Calculated properties

1. Mg3Se2S (Cc): hybrid DFT (HSE06) computed direct band gap 3.80 eV, computed band gap including spin-orbit coupling 3.70 eV, calculated density 2.90 g/cm3, energy relative to competing phases 15 meV per atom
2. GaScO₃ (P6₃cm, hexagonal): AMSET without the carriers' screening of phonons (r²SCAN's bands fitted to HSE06's, with spin-orbit coupling) fraction of electron scattering due to polar phonons in the pure crystal at 900 K 99 %, AMSET n-type PF_best/PF_worst at 900 K and the optimal doping for the best axis 1.2, n-type PF_max at 900 K (AMSET, best axis) 2.6 μW/(cm K²), AMSET n-type conductivity at 900 K for n = 10¹⁹ cm⁻³ 15 S/cm, electron mobility at n = 10¹⁹ cm⁻³ and 900 K (AMSET) 9 cm2/V·s
3. La3FeO6 (Cmc21): r²SCAN+U d33,max 1.7 pC/N, maximum longitudinal piezoelectric stress coefficient 0.09 C/m², maximum effective transverse piezoelectric coefficient e31,f 0.33 C/m², hydrostatic piezoelectric coefficient dh 1.6 pC/N, lowest principal piezoelectric d coefficient (E ∥ polar axis) -1.0 pC/N, maximum shear-mode piezoelectric charge coefficient 4.46 pC/N
4. Pt₄Mo (Immm, orthorhombic), spin-orbit: if heavy: derived from Eliashberg theory (on r²SCAN's linear response, with PBEsol's spin-orbit correction) Jd (clean limit) 11.11 MA/cm²
5. ScHBr2 (P63/mmc): r²SCAN+rVV10 largest eigenvalue of κ_lat (r2SCAN, phonon BTE, T = 300 K) 15.48 W/m·K
6. Zr₇Sr₂O₁₆ (R-3, rhombohedral): hybrid DFT (HSE06) ion-clamped dielectric constant 4.19, wavenumber of the lowest optical phonon at the Γ point 107 cm-1, max. Gamma-point phonon frequency (incl. LO/TO splitting) 786 cm-1
7. Be₂Sr₃O₅ (P2₁/c, monoclinic): DD-r²SCANH with spin-orbit coupling computed band gap 7.09 eV
8. Ir₂NiYSi₂ (Imma, orthorhombic): DFT (r2SCAN) median-to-maximum ratio of the plasma frequencies along the three principal axes 0.92, α_sol (flat surface) 49 %, visible light transmittance of a film 10 nm thick 28 %, −ε′/ε″ (633 nm) 0.00, spectral reflectance at 633 nm 53 %, reflectance difference between polarizations at 633 nm 20 points
9. BaNi₂As₂O₈ (R-3, rhombohedral): r²SCAN+U formation energy per atom -1.84 eV per atom
10. Hg₃MgSe₄ (P-43m, cubic), start: HSE06: G0W0 from HSE06 with spin-orbit coupling computed band gap 0.92 eV
11. barium zinc oxide (P3₁21, trigonal): DD-r²SCANH with spin-orbit coupling computed band gap 5.00 eV
12. scandium orthoaluminate (R-3, rhombohedral): DFT (r2SCAN) calculated density 3.98 g/cm3, energy relative to competing phases 70 meV per atom, cohesive energy per atom 6.74 eV per atom; vs lab value: ScAlO3 (perovskite, Pnma): density = 4.28 g/cm³
13. Ir₆Ca₅O₁₈(321) surface (Im-3, cubic): DFT (r2SCAN) (remark: perhaps lowered by a distortion) surface energy per unit area 0.73 J m-2
14. CdCu₂GeSeS₃(11-2) surface (Cm, monoclinic): DFT (r2SCAN) surface energy per unit area 0.51 J m-2
15. BaZnS2 (Pnma): AMSET without the carriers' screening of phonons (r²SCAN's bands fitted to HSE06's, with spin-orbit coupling) POP share of the total hole scattering rate at 600 K (pure crystal) 97 %, ratio of the maximum p-type power factor along the best axis to the worst-axis power factor at the same carrier concentration (AMSET, 600 K) 22.7, AMSET best-axis power factor S²σ at optimal hole doping at 600 K 8.2 μW/(cm K²), hole conductivity σp from AMSET (10¹⁹ holes/cm³, 600 K) 6 S/cm, hole mobility at p = 10¹⁹ cm⁻³ and 600 K (AMSET) 4 cm2/V·s
16. Cr₃Mg₂YS₈ (R-3m, rhombohedral), temperature: 300: Boltzmann equation in PBEsol average phonon linewidth-to-frequency ratio at 300 K from the Boltzmann transport equation with PBEsol 0.89 %, relative contribution of phonon coherences to the lattice thermal conductivity at 300 K (BTE, PBEsol) 2.91 %
17. RhTe₆Cl₃ (R-3c, rhombohedral): derived from AMSET without the carriers' screening of phonons (r²SCAN's bands fitted to HSE06's, with spin-orbit coupling), and from the phonons' Boltzmann equation (r²SCAN+rVV10) maximum p-type thermoelectric figure of merit at 600 K (κL scaled from 300 K) 0.292
18. GeSb3Te6 (P21/m), (10-2) surface: r²SCAN+rVV10 WF 4.83 eV
19. CoRu7 (P-6m2): DFT (r2SCAN) calculated density 12.07 g/cm3, energy relative to competing phases 77 meV per atom, cohesive energy per atom 6.02 eV per atom, DOS at EF 0.98 per eV per atom
20. Al₂GeSe (P-4m2, tetragonal), temperature: 300: DFT (r2SCAN) largest eigenvalue of κ_lat (r2SCAN, phonon BTE, T = 300 K) 23.52 W/m·K, isotopically pure average lattice thermal conductivity at 300 K (r2SCAN, BTE) 24.22 W/m·K, r2SCAN BTE 4ph share of heat-carrying phonon scattering at T = 300 K 8.4 %, mean free path above which phonons carry half of the heat at 300 K (Boltzmann transport, r²SCAN) 107.4 nm, κ_lat along the a axis at 300 K from the phonon Boltzmann equation in r2SCAN 23.52 W/m·K, κL along b at 300 K (r2SCAN, phonon BTE) 23.52 W/m·K
21. ZnSc₂Ge₂(310) surface (P4/mbm, tetragonal): DFT (r2SCAN) WF 3.97 eV
22. Zn₅Ir₃ (Cmmm, orthorhombic): DFT (r2SCAN) modulus of rigidity 66 GPa, elastic modulus 177 GPa
23. rock-salt SnAs (Fm-3m): Meep, on r²SCAN image contrast of the mask's dense lines 93.8 %, reticle-induced offset in best focus between two pitches 10.9 nm
24. MgNa₂Te₂(010) surface (Ibam, orthorhombic): r²SCAN+rVV10 ionization potential (IP) 5.10 eV
25. Cu7Al (Fm-3m): DFT (r2SCAN) photon-energy span of the hyperbolic band 0.00 eV, metric chroma (C*) 11, L* colour parameter 85, a* value 2, CIE b* 11, smallest principal plasma frequency ħω_p 7.91 eV
26. Al₂MnSi (P4₂/mnm, tetragonal): DFT (r2SCAN) magnetization M 0.00 μB per atom
27. ZrOTe (P4/nmm, tetragonal): perturbation theory (r²SCAN) high-frequency dielectric constant used as input to AMSET 10.6
28. Ca2Al2Se5 (P-3m1): r²SCAN+rVV10 modulus of rigidity 20 GPa, elastic modulus 51 GPa
29. Ti3AlC2 (P63/mmc): fully quasi-harmonic phonons in HSE06 (with r²SCAN's k-mesh correction) αV/3 (300 K, full QHA, HSE06) 6.2 ppm/K; vs lab value: linear thermal expansion coefficient = 9 10⁻⁶/K (hexagonal, 293 to 1473 K)
30. Ge5Te6 (Pm): HSE06+D3 volume per atom 28.9 Å3/atom
31. CdHgTeSe (R3m, rhombohedral): r²SCAN+rVV10 (remark: without scattering by electrons) κ_lat along the a axis at 300 K from the phonon Boltzmann equation in r2SCAN 1.02 W/m·K, κL along b at 300 K (r2SCAN, phonon BTE) 1.02 W/m·K, lattice thermal conductivity along the c axis at 300 K (BTE, r2SCAN) 0.70 W/m·K, isotopically pure average lattice thermal conductivity at 300 K (r2SCAN, BTE) 0.92 W/m·K, largest eigenvalue of κ_lat (r2SCAN, phonon BTE, T = 300 K) 1.02 W/m·K
32. dilithium cuprate (Immm, orthorhombic): DFT (r2SCAN) volume per atom 9.7 Å3/atom; vs lab value: volume = 9.80 Å³/atom (diffraction)